According to MACE-MPA-0 (machine-learned potential), ZrTi$_2$SrO$_6$ [P4/mmm, #123] (under 12 GPa) has a mean atomic volume of 11 Å³ per atom.

At the DFT (PBEsol) level, ordered Mg$_{0.5}$Cd$_{0.5}$Te [P3m1, #156] (under 8 GPa) shows a mean atomic volume of 29 Å³ per atom.

At the PET-OMAD-S (machine-learned potential) level, wurtzite indium monoarsenide (-4.5% (0001) biaxial strain) shows a mean atomic volume of 27 Å³ per atom. In the lab, unstrained InAs (F-43m) shows a volume of 27.79 Å³/atom (diffraction).

At the DFT (PBEsol) level, Ni$_2$BaAs$_2$ [C2/m, #12] (+0.8% (001) biaxial strain) shows a mean atomic volume of 19 Å³ per atom.

At the DFT (PBEsol) level, hexagonal yttrium monoaluminate [P6$_3$/mmc, #194] shows a mean atomic volume of 12 Å³ per atom. In experiments on it, the volume is 12.34 Å³/atom (diffraction).

At the DFT (r2SCAN) level, InPO4 [P3121] shows a mean atomic volume of 14 Å³ per atom. As measured, InPO4 (Cmcm) has a volume of 11.75 Å³/atom (diffraction).

At the PET-OMAD-S (machine-learned potential) level, TaHfVC$_3$ [P-3m1, #164] (P-3m1 configuration, 17% heteroatomic pairs) shows a mean atomic volume of 11 Å³ per atom.

According to MACE-MPA-0 (machine-learned potential), Zr3Ag [Pm-3m] (-1.5% biaxial strain in the (001) plane) has a mean atomic volume of 21 Å³ per atom. Measurements on unstrained Zr3Ag (P4/mmm) find a volume of 20.78 Å³/atom (diffraction).

At the DFT (r2SCAN) level, SnPbSSe [Amm2, #38] (under 6 GPa) shows a mean atomic volume of 24 Å³ per atom.

At the PBE+U level, Cu$_5$AgEu [Pnma, #62] shows a mean atomic volume of 16 Å³ per atom.

At the DFT (PBEsol) level, Mo$_2$WSi$_6$ [C222, #21] shows a mean atomic volume of 13 Å³ per atom.

At the DFT (PBEsol) level, WNbAsP$_3$ [Cm, #8] shows a mean atomic volume of 16 Å³ per atom.

According to DFT (PBEsol), manganese nickel nitride [Pm-3m, #221] ([001] axis strained uniaxially by -1.5%) has a mean atomic volume of 10 Å³ per atom. As measured, unstrained Mn3NiN (Pm-3m) has a volume of 11.74 Å³/atom (diffraction).

At the PET-MAD-S 1.6 (machine-learned potential) level, Mg2CdZnO4 [P4/mmm] (at 12 GPa) shows a mean atomic volume of 10 Å³ per atom.

According to PBE+U, MnTl$_2$O$_2$F [C2/m, #12] has a mean atomic volume of 17 Å³ per atom.

At the DFT (r2SCAN) level, ZrGa2-type Al$_2$Ti (-1.2% (001) biaxial strain) shows a mean atomic volume of 15 Å³ per atom. Experiment gives unstrained Al2Ti (Cmmm) a volume of 16.09 Å³/atom (diffraction).

According to DFT (PBEsol), ordered HfSi$_{0.75}$Ge$_{0.25}$ [P2/m, #10] has a mean atomic volume of 17 Å³ per atom.

According to DFT (PBE), ordered CdSe$_{0.5}$Te$_{0.5}$ [P3m1, #156] (+2.4% (0001) biaxial strain) has a mean atomic volume of 34 Å³ per atom.

According to PET-MAD-S 1.6+D3(BJ) (machine-learned potential), indium monophosphide ([111] axis strained uniaxially by +2%) has a mean atomic volume of 26 Å³ per atom. Experiment gives unstrained InP (F-43m) a volume of 25.03 Å³/atom (diffraction).

At the DFT (r2SCAN) level, Hf3ZrNb2N6 [P3m1] (+2.4% biaxial strain in the (0001) plane) shows a mean atomic volume of 12 Å³ per atom.

At the SevenNet-0 (machine-learned potential) level, AlGa$_5$Sb$_6$ [Cm, #8] shows a mean atomic volume of 30 Å³ per atom.

At the DFT (PBEsol) level, ordered Ba$_{0.5}$Sr$_{0.5}$ZrO$_3$ [Cmmm, #65] shows a mean atomic volume of 14 Å³ per atom.

According to DFT (LDA), Mg$_6$S$_2$SeTe$_3$ [Cm, #8] has a mean atomic volume of 27 Å³ per atom.

At the DFT (PBEsol) level, VZr$_2$C [P6$_3$/mmc, #194] shows a mean atomic volume of 16 Å³ per atom.

At the DFT (LDA) level, ordered In$_{0.25}$Ga$_{0.25}$Al$_{0.5}$N [P-42m, #111] (+1.5% (100) biaxial strain) shows a mean atomic volume of 12 Å³ per atom.

According to DFT (PBEsol), HgCd$_2$S$_3$ [Imm2, #44] (-0.75% (001) biaxial strain) has a mean atomic volume of 25 Å³ per atom.

At the PET-OMAD-S (machine-learned potential) level, MoGeSi [I4mm, #107] (+3% (001) biaxial strain) shows a mean atomic volume of 15 Å³ per atom.

According to PW91, ordered Cs$_{0.5}$Li$_{1.5}$S [P-3m1, #164] (+2% (0001) biaxial strain) has a mean atomic volume of 34 Å³ per atom.

At the DFT (PBE) level, ordered Sb$_{1.5}$P$_2$As$_{1.5}$Al$_2$ [R3m, #160] shows a mean atomic volume of 24 Å³ per atom.

According to DFT (r2SCAN), TlPd$_5$As [P4/mmm, #123] ([100] axis strained uniaxially by -1%) has a mean atomic volume of 17 Å³ per atom.

At the DFT (PBEsol) level, WNbO$_4$ [Cmmm, #65] shows a mean atomic volume of 11 Å³ per atom.

At the DFT (LDA) level, PdPTe [Cm] (+2% uniaxial strain along [100]) shows a mean atomic volume of 19 Å³ per atom.